## ordered HfGe0.5Si0.5O4 [I-4, tetragonal]
DFT (PBE) results
remark: doubtful
orientationally averaged effective hole mass (harmonic average): 1.500 m₀

## HfZrGeTiO8 [I-4, tetragonal]
SevenNet-0 (machine-learned potential) results
second-order elastic constant C44: 49.71 GPa

## magnesium sulfide [P6_3mc, hexagonal]
DFT (PBEsol) results
effective mass of electrons: 0.25 m₀

## Y2SnSiO7 [Cm], on the lattice of Y2GeSiO7
DFT (PBE) results
orientationally averaged effective hole mass (harmonic average): 3.579 m₀

## Janus SnSSe
HSEsol results
computed E_g (direct): 1.997 eV

## Sn5CdO6 [Cm]
DFT (PBEsol) results
remark: doubtful
orientationally averaged effective hole mass (harmonic average): 1.427 m₀

## SnC7 [Pmm2, orthorhombic]
DFT (PBE) results
DOS within ~0.2 eV of E_F: 0.060 states/eV per atom

## MnCd2S3 [I-4m2, tetragonal], cell parameters taken from MnHg2S3
DFT (PBE) results
net magnetic moment μ: 0.0 μ_B/atom

## LuAgSe2 [P2_12_12_1, orthorhombic], uniaxial [100] strain of -1.2%
r2SCAN meta-GGA results
maximum distance from Se to its first-shell neighbors: 2.828 angstrom

## NaLiI6O16 [P-4]
HSE06@PBE results
computed band-gap energy: 4.3 eV

## half-Heusler GdNiBi
DFT (PBEsol) results
net magnetic moment μ: 2.3 μ_B/atom

## zinc germanium nitride [Ima2, orthorhombic]
revPBE results
E_form: 0.4 eV/atom

## BiSbSe2Te, 2D sheet, uniaxially strained by +4% along a shortest lattice vector
PBE+D3(BJ) results
E_strained − E_unstrained: 7.723 meV per atom
σ_2D (uniaxial, tensile positive): 2.106 N/m

## BaTaAu4Al4 [P4mm, tetragonal]
PET-OMat-S (machine-learned potential) results
remark: without LO-TO splitting
highest optical phonon frequency at Γ: 418 1/cm

## Ga5AlN6 [Cm, monoclinic], +1.6% equibiaxial strain in (001)
HSE06@PBE results
computed band-gap energy: 3.3 eV

## bismuth tungstate [Cmce, orthorhombic]
DFT (PBE) results
remark: doubtful
effective mass of electrons: 0.33 m₀

## ordered Zr0.5Ti0.5O2 [Pc, monoclinic], ε_biax = -3.6% in the (010) plane, all other strains zero
DFT (PBEsol) results
effective mass of electrons: 1.75 m₀

## rutile iron(II) fluoride [P4_2/mnm, tetragonal]
MACE-MPA-0 (machine-learned potential) results
remark: without LO-TO splitting
highest optical phonon frequency at Γ: 397 1/cm
measured: highest zone-centre phonon = 496 cm⁻¹ (polarized Raman scattering at room temperature)

## NaPb [P4/mmm, tetragonal]
PBE+D3 results
mean atomic volume: 28 Å3/atom
measured: NaPb (I41/acd): volume = 31.04 Å³/atom (diffraction)

## Mn2AlSb [P2_1, monoclinic], +1.6% equibiaxial strain in (100)
DFT-LDA results
net magnetic moment μ: 1.2 μ_B/atom

## Mn2MgB2 [Cmmm, orthorhombic]
SevenNet-l3i5 (machine-learned potential) results
Voigt–Reuss–Hill shear modulus: 82.95 GPa
Hill Young's modulus E_H: 203.6 GPa
ν_VRH: 0.227
longitudinal sound speed in the polycrystalline material: 6.752 km s⁻¹
polycrystalline shear wave velocity: 4.013 km s⁻¹
Debye temperature derived from elastic moduli: 613.1 K

## Mg2CdWTe6 [I4/m]
DFT (PBEsol) results
DOS within ~0.2 eV of E_F: 0.690 states/eV per atom
relative total energy (Imm2 phase taken as zero): 110.6 meV per atom

## WCrO6 [P4/mmm, tetragonal]
DFT (PBE) results
E_form: -1.6 eV/atom

## LiNbNCl [P-6m2, hexagonal]
WC results
DOS within ~0.2 eV of E_F: 0.524 states/eV per atom